Computed values

When Y₂Fe (space group Pnma) is calculated with DFT-r2SCAN, the cell volume per atom is 25.0 Å3/atom. When Ca₂GaSnN₃ (space group P1̄) is calculated with DFT-r2SCAN, the cell volume per atom is 14.8 Å3/atom. We ran r2SCAN+U on CoO (space group P4₂/mmc) and found that its cell volume per atom is 11.8 Å3/atom. As measured, CoO (Fm-3m) has a volume of 9.68 Å³/atom (diffraction). When AgGaSnO₂ (space group P3̄) is calculated with r2SCAN+rVV10, the cell volume per atom is 15.2 Å3/atom. We ran DFT-r2SCAN on CoIn₂Te₄ (space group Cm) and found that its cell volume per atom is 33.7 Å3/atom. We ran DFT-r2SCAN on Ba₄Zn₃Fe₂Si₃O₁₆ (space group P2₁) and found that its cell volume per atom is 14.8 Å3/atom. We ran DFT-r2SCAN on Mg₂SiO₄ (space group Imm2) and found that its cell volume per atom is 10.2 Å3/atom. Measurements on Mg2SiO4 (Pnma) find a volume of 10.37 Å³/atom (295 K, diffraction). When AuAl2TiS5 (space group Pc) is calculated with r2SCAN+rVV10, the cell volume per atom is 19.2 Å3/atom. We ran r2SCAN+rVV10 on MgW₂CoP₄ (space group P3̄m1) and found that its cell volume per atom is 14.5 Å3/atom. We ran DFT-r2SCAN on DyMnSi (space group P4/nmm) and found that its cell volume per atom is 19.1 Å3/atom. When Nb₃As₄ (space group R3̄m) is calculated with r2SCAN+rVV10, the cell volume per atom is 18.6 Å3/atom. We ran r2SCAN+rVV10 on HgTe (space group Pnnm) and found that its cell volume per atom is 33.1 Å3/atom. Experimentally, HgTe (F-43m) has a volume of 33.70 Å³/atom (diffraction).